## Li2HgTe2 in I4/mmm
MACE-MPA-0 (machine-learned potential) results
remark: without LO-TO splitting
maximum zone-center phonon frequency (no LO-TO splitting): 192 cm^-1

## MgBe3S2Te2 in Amm2
PBEsol results
speed of sound (shear waves, polycrystal): 2.851 km s⁻¹
Θ_D (elastic): 348.6 K

## TiSn4S4Se6 in P3m1, trigonal, at 4 GPa
r²SCAN+D3(BJ) results
calculated min. direct gap: 0.470 eV

## Al3W3Nb2TaTi3 in Imm2, orthorhombic
HSE06 results
formation energy per atom: -0.2 eV per atom

## Mg-Y-Al-In compound Mg3Y6Al2In in Immm, orthorhombic
AM05 results
remark: doubtful: it includes the strain energy of another functional's geometry
E_mix (ref. MgY2Al and MgY2In, both Fm-3m): -1.099 meV per atom

## wolframite-type magnesium molybdate in P2/c, monoclinic
HSE06 results
calculated min. direct gap: 3.949 eV
experiment: MgMoO4 (C2/m): band gap = 4.97 eV (single crystal, optical absorption edge)

## RuB2 in Pmmn, +1% biaxial strain in the (010) plane
r2SCAN results
a: 2.896 Å
unit-cell edge length b: 4.615 Å
c-axis lattice parameter: 4.079 Å
ρ_calc: 7.474 g/cm^3
average nearest-neighbor distance: 1.934 Å
shortest Ru–neighbor distance in the first coordination shell: 2.168 Å
experiment: RuB2 (Pmmn): a = 2.865 Å (neutron powder diffraction, on the paper's own axes); unstrained RuB2 (Pmmn): density = 7.567 g/cm³ (X-ray)

## AuCuAl2Se4 (gold copper aluminum selenide) in I-4, tetragonal
r2SCAN results
remark: without LO-TO splitting
maximum zone-center phonon frequency (no LO-TO splitting): 367 cm^-1